Within DFT-HSE06, ordered InSb₀.₅As₀.₂₅P₀.₂₅ in P4̄2m, #111 is found to have a calculated band gap of 0.00 eV. Within DFT-PBE, the (110) face of TiNbGe₄ in F222, #22 (t_film = 8.6 Å) is found to have a calculated band gap of 0.00 eV. Si₁₀GeCSn₈ in P1, #1 was studied in DFT-PBE, where its calculated band gap equals 0.00 eV. Within PBE0@PBE, the (001) face of galena (PbS) (t_film = 6.0 Å) is found to have a calculated band gap of 2.94 eV. In experiments on bulk PbS (cubic, Fm-3m), the band gap is 0.41 eV (298 K). Within HSE03, ordered PbHf₀.₂₅Zr₀.₇₅S₃ in Pm, #6 is found to have a calculated band gap of 1.46 eV. Within DFT-PBEsol, the (100) face of Ba₂Ca₅ in C2/m, #12 (t_film = 13.1 Å) is found to have a calculated band gap of 0.00 eV. In₃P₂As in I4̄m2, #119 was studied in HSE03, where its calculated band gap equals 0.71 eV. Within DFT-r2SCAN, ordered AgAl₀.₅Ga₀.₅Te₂ in I4̄, #82 is found to have a calculated band gap of 1.14 eV. Within RPBE, a (110) film of MnFePdSi (about 8 Å thick) is found to have a calculated band gap of 0.00 eV. Within revPBE, ordered PbS₀.₅Se₀.₅ in P4/mmm, #123 is found to have a calculated band gap of 0.36 eV. As measured, PbS0.5Se0.5 (alloy, Fm-3m) has a band gap of 0.33 eV (300 K). A 2D form of ordered Sn₀.₅Ge₀.₅S₂ was studied in HSE03, where its calculated band gap equals 1.62 eV. The (110) face of ordered PbSe₀.₂Te₀.₈ in I4/mmm, #139 (t_film = 6.4 Å) was studied in DFT-PBE, where its calculated band gap equals 0.84 eV. Within PBE+D3(BJ), tetragonal BiOBr in P4/nmm is found to have a calculated band gap of 2.17 eV. Measurements on it find a band gap of 2.75 eV. Within HSE06+D4, the (100) face of ordered Mg₀.₆Zn₀.₄O in C2/m, #12 (t_film = 8.6 Å) is found to have a calculated band gap of 0.54 eV. A sheet of AsPTe3 in C2/m (3 layers) was studied in HSE06@PBE, where its calculated band gap equals 0.65 eV. Within DFT-PBEsol, PdPtCd₄MgZn in Fmm2, #42 is found to have a calculated band gap of 0.00 eV. Within DFT-PBE, the (010) face of TiMoGe₂ in P6̄m2, #187 (t_film = 7.6 Å) is found to have a calculated band gap of 0.00 eV. Within HSE06@PBE, the (001) face of rutile GeO₂ (t_film = 8.7 Å) is found to have a calculated band gap of 2.05 eV. As measured, bulk GeO2 (rutile, P42/mnm) has a band gap of 4.68 eV. Within PBE+D3(BJ), Mg2Sn3O8 in C2/m is found to have a calculated band gap of 2.28 eV. ordered Ge₀.₅Si₀.₅O₂ in Cmmm, #65 was studied in GLLB-SC, where its calculated band gap equals 4.82 eV. Within DFT-r2SCAN, β-GaN is found to have a calculated band gap of 1.94 eV. In experiments on it, the band gap is 3.3 eV (zincblende, 0 K). The (11-20) surface of ferroelectric LiTaO3 in R3c (10.3 Å film) was studied in RPBE, where its calculated band gap equals 3.36 eV. Measurements on bulk LiTaO3 (R3c) find a band gap of 4.7 eV. rammelsbergite (NiAs₂) in Pnnm, #58 was studied in DFT-PBEsol, where its calculated band gap equals 0.00 eV. When it is measured, the band gap is 0.05 eV (β, rammelsbergite, marcasite type, ceramic, approximate thermal gap from 400-500 K data, sintered sample, resistivity versus temperature). A 2D form of BiSbSTe₂ was studied in HSEsol, where its calculated band gap equals 1.19 eV. Within DFT-HSE06, double perovskite Ba₂ScTaO₆ is found to have a calculated band gap of 4.62 eV. When it is measured, the band gap is 4.66 eV (powder, diffuse reflectance). Within DFT (LDA), the (110) face of tetragonal WSi₂ in I4/mmm, #139 (t_film = 6.8 Å) is found to have a calculated band gap of 0.00 eV. In the lab, WSi2 (hexagonal, P6222) shows a band gap of 0.4 eV (film, from temperature dependence of resistivity, resistivity versus temperature). Within DFT-PBE, Co₄AlFe₃ in Im3̄m, #229 is found to have a calculated band gap of 0.00 eV. Within DFT-r2SCAN, Sn₄Ge₃C in P4̄3m, #215 is found to have a calculated band gap of 0.00 eV. Within HSE06@PBE, the (11-20) surface of CdZnSSe in R3m (8.0 Å film) is found to have a calculated band gap of 2.70 eV. Experimentally, Cd0.5Zn0.5S0.5Se0.5 (wurtzite, P63mc) has a band gap of 2.43 eV (film, 300 K, optical transmission). The (101̄1) face of TiO₂ in P3₂21, #154 (t_film = 7.8 Å) was studied in DFT-HSE06, where its calculated band gap equals 5.06 eV. When bulk TiO2 (anatase, I41/amd) is measured, the band gap is 3.2 eV (bulk value). The (11-20) surface of In4GaP2As3 in R3m (8.4 Å film) was studied in DFT-PBEsol, where its calculated band gap equals 1.06 eV. Zn₆P₃BrCl₂ in P31m, #157 was studied in r2SCAN+D4+SOC (remark: doubtful: so small a gap may close between the k-points), where its calculated band gap equals 0.02 eV.